Simulation summary

At the HSE06 level, a (100)-oriented surface of barium tritelluride (BaTe3) (P-42_1m, no. 113) (15.8 Å thick) shows an electron affinity χ of 3.96 eV. According to LDA, a (10-10)-oriented surface of α-tantalum hemicarbide (13.4 Å thick) has a workfunction of 3.92 eV. At the PBEsol level, Zr4CN3 (Pm-3m, no. 221) shows a mean atomic volume of 12.0 Å³/atom. According to PBE, a (010)-oriented surface of CrTiO4 (Cmmm, no. 65) (9.7 Å thick) has a magnetization M of 0.33 μB/atom. At the PBE0 level, ordered Ga0.5Al0.5N (P3m1, no. 156) shows a calculated largest gap near EF of 4.456 eV and a calculated HOMO-LUMO energy gap ΔEHL of 4.456 eV. At the PBEsol level, a (001)-oriented surface of PtSc2 (Pnma, no. 62) (4.1 Å thick) shows a workfunction of 1.99 eV. According to r2SCAN, Ba2SbVO6 (Pm, no. 6) has a calculated band gap of 0.00 eV. At the LDA level, a neutral Ge interstitial in Ge5Si3 (Cm) (32-atom cell, Si-rich) (remark: doubtful: it includes the strain energy of another functional's geometry) shows a ΔEf of 2.48 eV. At the r2SCAN level, the point defect S_C in cubic vanadium carbide (1 out of 16) shows a length of lattice vector a of 4.197 angstrom, a mean dopant–neighbour distance over the 6 closest atoms of 2.310 angstrom and a relative change in mean atomic volume of 3.601 %. According to LDA, the point defect Li_i^{0} in GeSiN2O (P2_1, no. 4) (30-atom host supercell) has a calculated largest gap near EF of 3.527 eV and a calculated HOMO-LUMO energy gap ΔEHL of 0.000 eV. As measured, CdSe (P63mc) has an ionisation energy of 6.62 eV (photoemission). At the PBEsol level, a (10-10)-oriented surface of wurtzite cadmium selenide (11.2 Å thick) shows an IP of 5.67 eV. Experimentally, the (001) surface of MgO (Fm-3m) has a surface energy of 1.2 J/m² ((001) face, extrapolated to 0 K, cleavage or contact angle). At the MACE-MPA-0 (machine-learned potential) level, the (001) surface of MgO (Fm-3m) (6.4 Å film) shows a surface energy of 0.79 J m-2. According to LDA, a (10-10)-oriented surface of silver subfluoride (Ag2F) (P-3m1, no. 164) (12.5 Å thick) has a workfunction of 5.35 eV. According to PBE, the point defect H_i^{0} in ordered Si0.5Ge0.5 (P1, no. 1) (32-atom host supercell, Si-rich regime) (remark: doubtful: it includes the strain energy of another functional's geometry) has a ΔEf of 1.52 eV. According to LDA, the (11-20) surface of CoAg (P-6m2) (5.3 Å film) (remark: doubtful: it includes the strain energy of another functional's geometry) has a surface energy of 1.75 J m-2. At the PBEsol level, a (11-20)-oriented surface of WZrC2 (P-6m2, no. 187) (6.1 Å thick) (remark: doubtful) shows an electronic density of states near the Fermi level (within about 0.2 eV) of 0.377 states/eV per atom. Experiment gives Zn (P63/mmc) a volume of 15.21 Å³/atom (diffraction). According to PET-OMAD-S (machine-learned potential), hcp zinc (P6_3/mmc, no. 194) has a mean atomic volume of 14.2 Å³/atom. According to SevenNet-l3i5 (machine-learned potential), the point defect O_N (next to 2 Nb and 4 Ti) in NbTi4N5 (C2/m, no. 12) (1 out of 15) has a substitution energy E_sub of -1.16 eV. At the PBEsol level, the point defect Fe_Zn (site 1 of 3) in zinc orthotellurate (Zn3TeO6) (R3, no. 146) (8.33% Fe substitution) (remark: doubtful: the moment doesn't fit the electron count, so bands are partly filled on this k-mesh) shows a total spin moment per cell of 4.473 Bohr magnetons and a largest atomic spin magnetic moment of 3.507 Bohr magnetons. According to r2SCAN, lanthanum yttrium oxide (LaYO3) (R32, no. 155) has a mean atomic volume of 16.0 Å³/atom. At the PBEsol level, a (010)-oriented surface of Ta2GeTe (Imm2, no. 44) (5.4 Å thick) shows an electronic density of states near the Fermi level (within about 0.2 eV) of 0.745 states/eV per atom. According to PBEsol, the point defect Cl_O (site 4 of 4) in zinc metasilicate (ZnSiO3) (Imm2, no. 44) (1 out of 18) has a length of lattice vector a of 2.805 angstrom, a b lattice parameter of 10.88 angstrom, a lattice constant c of 6.159 angstrom, a mean dopant–neighbour distance over the 3 closest atoms of 2.121 angstrom and a relative change in mean atomic volume of 7.237 %. At the PBE level, a (11-20)-oriented surface of ordered Mg0.2Zn0.8S (R3m, no. 160) (5.8 Å thick) shows an electron affinity χ of 3.45 eV. According to PET-OMAD-S (machine-learned potential), the (0001) surface of C40 TaSi2 (P6422) (6.6 Å film) has a surface energy of 2.28 J m-2.